[PBEsol] Pb₄SSe₃ (space group P4/mmm): V/N = 27.8 Å³ per atom
[HSE06] Ti3V2C5 (space group C2/m): V/N = 9.4 Å³ per atom
[r2SCAN] Sc₂InGaO₆ (space group R-3): V/N = 12.1 Å³ per atom
[PBEsol] Zr5Se8 (space group R-3m): V/N = 22.8 Å³ per atom
[r2SCAN] V₃Cr₄W (space group Im-3m): V/N = 12.6 Å³ per atom
[PET-OMat-S (machine-learned potential)] MnAl5 (space group P6322): V/N = 14.4 Å³ per atom
[PBEsol] Cd₄HgS₂Se₃ (space group Cm): V/N = 27.0 Å³ per atom
[PBEsol] Sr₂Cu₂In₂Se₃S₃ (space group Cm): V/N = 21.6 Å³ per atom
[r2SCAN] Zn₂PBr (space group I-42d): V/N = 23.4 Å³ per atom
[HSE06] KNO₂ (potassium nitrite) (space group P2₁/c): V/N = 18.7 Å³ per atom [expt.: KNO2 (Cm): volume 18.41 Å³/atom (diffraction)]
[r²SCAN+SOC] TiNb₂SiGe₅ (space group C2): V/N = 15.7 Å³ per atom
[r2SCAN] Ta₈Zn (space group I4/mmm): V/N = 17.6 Å³ per atom